{"formula": "YLaRbKTe₄", "sg": "P2/m", "case": "ε_biax = +0.8% in the (001) plane", "xc": "SOGGA", "calculated direct gap Eg,dir [eV]": 1.329}
{"formula": "Al₃PAs₂", "sg": "I4̄m2", "case": "ε_biax = -0.8% in the (110) plane", "xc": "PBEsol0", "calculated E_gap [eV]": 2.7}
{"formula": "YSi₂NbO₈", "sg": "I4̄m2", "xc": "LDA", "calculated direct gap Eg,dir [eV]": 2.813}
{"formula": "Mo₄W₃Ta", "sg": "Pmm2", "xc": "PET-OMAD-S (machine-learned potential)", "wavenumber of the lowest-lying optical phonon at the Brillouin zone centre (negative if imaginary) [cm⁻¹]": 101.5}
{"formula": "ZrCaGeO₅", "sg": "C2/c", "case": "+1.6% equibiaxial strain in (001), other strain components zero", "xc": "PBEsol", "remark": "without LO-TO splitting", "highest Γ-point phonon frequency [cm⁻¹]": 823}
{"formula": "Zn₂CuY₃", "sg": "P3̄m1", "xc": "PBEsol", "remark": "without LO-TO splitting", "highest Γ-point phonon frequency [cm⁻¹]": 162}
{"formula": "B33 TiNi", "sg": "Cmcm", "case": "ε_biax = -1% in the (001) plane", "xc": "HSEsol", "wavenumber of the lowest-lying optical phonon at the Brillouin zone centre (negative if imaginary) [cm⁻¹]": 170.6}
{"formula": "α-Ti", "sg": "P63/mmc", "case": "+1.5% shear strain between [11-20] and [1-100]", "xc": "TM", "calculated E_gap [eV]": 0.0, "measured": "unstrained Ti (P63/mmc): band gap 0 eV (a metal, no gap)"}
{"formula": "LiAgNaSb", "sg": "P6₃mc", "case": "ε_biax = +1% in the (0001) plane", "xc": "r2SCAN", "E(ε) − E(0) [meV/atom]": 1.193, "mean biaxial stress (tension positive) [GPa]": 0.851}
{"formula": "Al₂GaB₂N₅", "sg": "Cm", "case": "+5.4% shear, axes [001] and [010]", "xc": "MS1", "calculated direct gap Eg,dir [eV]": 3.537}
{"formula": "RhTi₃", "sg": "Pm3̄m", "xc": "LDA", "average volume per atom [Å³ per atom]": 15}
{"formula": "anatase-type tin dioxide", "xc": "PBE0", "average volume per atom [Å³ per atom]": 14, "measured": "SnO2 (P42/mnm): volume 11.91 Å³/atom (diffraction)"}
{"formula": "CdSiPBi", "sg": "I2₁2₁2₁", "case": "under uniaxial strain of -1.2% in the [010] direction", "xc": "AM05", "average volume per atom [Å³ per atom]": 26}
{"formula": "Au₂ScYGe₂", "sg": "P3m1", "case": "ε_biax = +1.6% in the (0001) plane", "xc": "MS-B86bl", "average volume per atom [Å³ per atom]": 20}
{"formula": "orthorhombic CsPbBr3", "sg": "Pnma", "case": "+1.2% uniaxial strain along [100]", "xc": "r2SCAN", "E(ε) − E(0) [meV/atom]": 0.200, "σ_uniaxial (tensile > 0) [GPa]": 0.134}
{"formula": "HfNa₂Rb₂Te₄", "sg": "C222", "xc": "HISS", "remark": "without LO-TO splitting", "highest Γ-point phonon frequency [cm⁻¹]": 219}